Formula; Space group; Case; experiment; Theory; Result
BaO6PbSn2; #123; (001) plane strained biaxially by -1.6%; -; PBE; "unit-cell edge length a 4.093 angstrom; unit-cell parameter c 8.399 angstrom; theoretical density 8.002 g cm⁻³; average nearest-neighbor distance ⟨d_NN⟩ 2.227 angstrom; shortest Sn nearest-neighbour distance 2.046 angstrom; d_max from Sn to its first coordination shell 2.124 angstrom"
Pb2HfZrO6; P4/mmm; at 5 GPa; -; PBE; "unit-cell edge length a 4.129 angstrom; unit-cell parameter c 8.261 angstrom; theoretical density 9.197 g cm⁻³; average nearest-neighbor distance ⟨d_NN⟩ 2.231 angstrom"
HfPtS4; #10; -; -; PBE+D3(BJ); "unit-cell edge length a 5.633 angstrom; b-axis length 3.590 angstrom; unit-cell parameter c 5.862 angstrom; theoretical density 7.035 g cm⁻³; average nearest-neighbor distance ⟨d_NN⟩ 2.441 angstrom; β angle of the conventional unit cell 92.28 deg"
Au2Ca2Pb; #127; +2% [110] uniaxial strain; unstrained Au2Ca2Pb (P4/mbm): a = 8.038, c = 3.825 Å (293 K, diffraction); r2SCAN; "unit-cell edge length a 8.079 angstrom; unit-cell parameter c 3.864 angstrom; theoretical density 8.973 g cm⁻³; average nearest-neighbor distance ⟨d_NN⟩ 2.968 angstrom; shortest Au nearest-neighbour distance 2.786 angstrom; d_max from Au to its first coordination shell 3.225 angstrom"
PbSnHfTiO6; F-43m; -; -; PBEsol; "unit-cell edge length a 8.025 angstrom; theoretical density 8.330 g cm⁻³; average nearest-neighbor distance ⟨d_NN⟩ 2.139 angstrom; shortest Ti nearest-neighbour distance 1.950 angstrom; d_max from Ti to its first coordination shell 1.950 angstrom"
O11Ti2Tl2V2; #12; -; -; PBE+U; "unit-cell edge length a 15.32 angstrom; b-axis length 3.661 angstrom; unit-cell parameter c 10.34 angstrom; β angle of the conventional unit cell 132.1 deg"
Ca2CdCo3O6; #69; -; -; PBE+U; "unit-cell edge length a 9.042 angstrom; b-axis length 11.17 angstrom; unit-cell parameter c 12.85 angstrom"
lithium gadolinium molybdate; #13; -; -; PBE+U; "unit-cell edge length a 5.035 angstrom; b-axis length 6.036 angstrom; unit-cell parameter c 11.00 angstrom; β angle of the conventional unit cell 113.3 deg"
CdO2Zn; #156; +2% [0001] uniaxial strain; -; PBEsol; "unit-cell edge length a 3.345 angstrom; unit-cell parameter c 5.743 angstrom; theoretical density 6.258 g cm⁻³; average nearest-neighbor distance ⟨d_NN⟩ 2.020 angstrom; shortest Zn nearest-neighbour distance 1.943 angstrom; d_max from Zn to its first coordination shell 2.029 angstrom"
niobium phosphide; #109; +1.5% [001] uniaxial strain; "unstrained NbP (NbP type, room-temperature phase, I41md): a = 3.325, c = 11.38 Å; unstrained NbP (β, I41md): density = 6.48 g/cm³"; PBE; "unit-cell edge length a 3.329 angstrom; unit-cell parameter c 11.62 angstrom; theoretical density 6.390 g cm⁻³; average nearest-neighbor distance ⟨d_NN⟩ 2.547 angstrom; shortest Nb nearest-neighbour distance 2.547 angstrom; d_max from Nb to its first coordination shell 2.551 angstrom"
silver bismuth sulfide; #166; -; "a = 4.07, c = 19.06 Å (β, matildite); AgBiS2 (matildite, P-3m1): density = 6.9 g/cm³ (measured density)"; PBEsol; "unit-cell edge length a 3.989 angstrom; unit-cell parameter c 18.48 angstrom; theoretical density 7.450 g cm⁻³; average nearest-neighbor distance ⟨d_NN⟩ 2.744 angstrom; shortest Bi nearest-neighbour distance 2.827 angstrom; d_max from Bi to its first coordination shell 2.827 angstrom"
N8Si3Zr3; #146; -; -; r2SCAN; "unit-cell edge length a 9.243 angstrom; unit-cell parameter c 6.717 angstrom; theoretical density 4.712 g cm⁻³; average nearest-neighbor distance ⟨d_NN⟩ 1.802 angstrom"
AgAuCo2; #187; -; -; PBEsol; "unit-cell edge length a 2.712 angstrom; unit-cell parameter c 17.58 angstrom; theoretical density 12.54 g cm⁻³; average nearest-neighbor distance ⟨d_NN⟩ 2.696 angstrom; shortest Co nearest-neighbour distance 2.689 angstrom; d_max from Co to its first coordination shell 2.712 angstrom"
GeBi2S2Te2; I-4m2; at 2 GPa; -; r2SCAN; "unit-cell edge length a 5.832 angstrom; unit-cell parameter c 11.85 angstrom; theoretical density 6.676 g cm⁻³; average nearest-neighbor distance ⟨d_NN⟩ 2.854 angstrom; shortest S nearest-neighbour distance 2.828 angstrom; d_max from S to its first coordination shell 2.919 angstrom"
lithium niobate; #12; +0.5% [010] uniaxial strain; unstrained LiNbO3 (R3c): density = 4.63 g/cm³ (single crystal); PBEsol; "unit-cell edge length a 5.018 angstrom; b-axis length 9.678 angstrom; unit-cell parameter c 5.049 angstrom; theoretical density 4.085 g cm⁻³; average nearest-neighbor distance ⟨d_NN⟩ 1.965 angstrom; shortest Li nearest-neighbour distance 2.034 angstrom"
O15Rb2V5Y; #65; -; -; PBE+U; "unit-cell edge length a 9.899 angstrom; b-axis length 14.81 angstrom; unit-cell parameter c 3.787 angstrom"
rhombohedral BTO; #160; (0001) plane strained biaxially by +2%; "unstrained BaTiO3 (R3m): a = 5.656, c = 6.953 Å (diffraction); unstrained BaTiO3 (phase II): density = 6.02 g/cm³ (calculated density, as from X-ray cell)"; PBE; "unit-cell edge length a 5.863 angstrom; unit-cell parameter c 7.068 angstrom; theoretical density 5.520 g cm⁻³; average nearest-neighbor distance ⟨d_NN⟩ 2.055 angstrom; shortest Ti nearest-neighbour distance 1.866 angstrom; d_max from Ti to its first coordination shell 1.866 angstrom"
BiLi2NbO6; #38; -3% [010] uniaxial strain; -; PBE; "unit-cell edge length a 5.904 angstrom; b-axis length 6.573 angstrom; unit-cell parameter c 7.843 angstrom; theoretical density 4.493 g cm⁻³; average nearest-neighbor distance ⟨d_NN⟩ 1.943 angstrom; shortest Nb nearest-neighbour distance 1.779 angstrom"
MnNiRhSn; #216; -; -; PBEsol; "unit-cell edge length a 6.105 angstrom; theoretical density 9.788 g cm⁻³; average nearest-neighbor distance ⟨d_NN⟩ 2.643 angstrom"
NbSe2Te2Y; #187; -; -; r2SCAN+D3(BJ); "unit-cell edge length a 3.909 angstrom; unit-cell parameter c 12.41 angstrom; theoretical density 6.015 g cm⁻³; average nearest-neighbor distance ⟨d_NN⟩ 2.818 angstrom; shortest Te nearest-neighbour distance 2.839 angstrom; d_max from Te to its first coordination shell 2.839 angstrom"
Ag3Cu3Sn2; #25; (001) plane strained biaxially by -2%; -; PBEsol; "unit-cell edge length a 4.396 angstrom; b-axis length 5.688 angstrom; unit-cell parameter c 5.118 angstrom; theoretical density 9.755 g cm⁻³; average nearest-neighbor distance ⟨d_NN⟩ 2.715 angstrom; shortest Ag nearest-neighbour distance 2.715 angstrom"
zinc-blende gallium arsenide; -; -; a = 5.653 Å (zincblende, 300 K), density = 5.34 g/cm³ (single crystal); PBEsol; "unit-cell edge length a 5.663 angstrom; theoretical density 5.291 g cm⁻³; average nearest-neighbor distance ⟨d_NN⟩ 2.452 angstrom"
HfZr3O8; Amm2; +1.5% uniaxial strain along [010]; -; PBE; "unit-cell edge length a 3.584 angstrom; b-axis length 7.340 angstrom; unit-cell parameter c 10.53 angstrom; theoretical density 6.952 g cm⁻³; average nearest-neighbor distance ⟨d_NN⟩ 2.075 angstrom; shortest Hf nearest-neighbour distance 2.063 angstrom"
PZT 50/50; #38; -; -; PBEsol; "unit-cell edge length a 4.016 angstrom; b-axis length 8.001 angstrom; unit-cell parameter c 8.386 angstrom; theoretical density 8.005 g cm⁻³; average nearest-neighbor distance ⟨d_NN⟩ 2.035 angstrom; shortest Pb nearest-neighbour distance 2.439 angstrom"
fcc silver; -; -; a = 4.092 Å (polycrystal, X-ray diffraction), density = 10.49 g/cm³ (at STP); PBEsol; "unit-cell edge length a 4.051 angstrom; theoretical density 10.78 g cm⁻³; average nearest-neighbor distance ⟨d_NN⟩ 2.865 angstrom; shortest interatomic distance involving Ag 2.865 angstrom"
WC-type molybdenum mononitride; #187; -1% [1-100] uniaxial strain; "unstrained MoN (Bh (WC type), P-6m2): a = 2.86, c = 2.8 Å; unstrained MoN (phase not stated): density = 9180 kg/m³"; PBEsol; "unit-cell edge length a 2.826 angstrom; unit-cell parameter c 2.834 angstrom; theoretical density 9.258 g cm⁻³; average nearest-neighbor distance ⟨d_NN⟩ 2.160 angstrom; shortest Mo nearest-neighbour distance 2.160 angstrom; d_max from Mo to its first coordination shell 2.168 angstrom"
Co9NbTaTi; #99; (001) plane strained biaxially by +2.4%; -; PBEsol; "unit-cell edge length a 3.653 angstrom; unit-cell parameter c 10.42 angstrom; theoretical density 10.17 g cm⁻³; average nearest-neighbor distance ⟨d_NN⟩ 2.510 angstrom; shortest Nb nearest-neighbour distance 2.525 angstrom; d_max from Nb to its first coordination shell 2.583 angstrom"
Co3KSn3; #59; -; -; PBE; "unit-cell edge length a 4.205 angstrom; b-axis length 7.645 angstrom; unit-cell parameter c 8.558 angstrom"
SSe5Sn2Ti; -; freestanding sheet; -; PBE; "unit-cell edge length a 3.693 angstrom; b-axis length 19.84 angstrom; average nearest-neighbor distance ⟨d_NN⟩ 2.613 angstrom; thickness d from the bottommost to the topmost atom 3.198 angstrom"
MoO9W2; #65; -; -; PBE; "unit-cell edge length a 7.460 angstrom; b-axis length 12.89 angstrom; unit-cell parameter c 3.829 angstrom; theoretical density 5.480 g cm⁻³; average nearest-neighbor distance ⟨d_NN⟩ 1.915 angstrom"
Cs2CuF6Sb; #123; 2.5 GPa; -; PBEsol; "unit-cell edge length a 4.382 angstrom; unit-cell parameter c 9.058 angstrom; theoretical density 5.396 g cm⁻³; average nearest-neighbor distance ⟨d_NN⟩ 2.321 angstrom; shortest Cu nearest-neighbour distance 2.191 angstrom; d_max from Cu to its first coordination shell 2.191 angstrom"
Cr2MoTl12; #8; -; -; PBE; "unit-cell edge length a 5.884 angstrom; b-axis length 24.36 angstrom; unit-cell parameter c 5.920 angstrom; β angle of the conventional unit cell 108.0 deg"